First-principles data

## orthorhombic LaPt (space group Cmcm)
PBE results
volume: 25.6 Å³/atom

## trigonal Tl$_2$SnF$_6$ (space group P-3m1)
r2SCAN results
volume: 16.9 Å³/atom

## Na3BS3 (space group C2/c)
r2SCAN results
volume: 20.5 Å³/atom
observed: volume 20.90 Å³/atom (diffraction)

## rhombohedral CdHfO$_3$ (space group R3c)
r2SCAN results
volume: 12.8 Å³/atom

## monoclinic NaYTa$_2$N$_4$ (space group P2/m)
PBE results
volume: 11.9 Å³/atom

## rhombohedral La$_2$NH (space group R-3m)
r2SCAN results
volume: 18.5 Å³/atom

## hexagonal CsLa$_2$Au$_3$Ge$_3$ (space group P-6m2)
PBE results
volume: 27.5 Å³/atom

## rhombohedral CsPt$_2$Ag (space group R-3m)
r2SCAN results
volume: 29.2 Å³/atom

## hexagonal LiPt$_3$B (space group P-62m)
r2SCAN results
volume: 12.9 Å³/atom
observed: volume 13.63 Å³/atom (diffraction)

## rhombohedral LiIn(CO$_3$)$_2$ (space group R-3)
r2SCAN results
volume: 9.9 Å³/atom

## K₂HoCl₅ (space group Pnma)
r2SCAN+rVV10 results
volume: 25.7 Å³/atom

## trigonal TiBrCl (space group P-3m1), spin-unpolarized
HSE06+D3 results
volume: 19.6 Å³/atom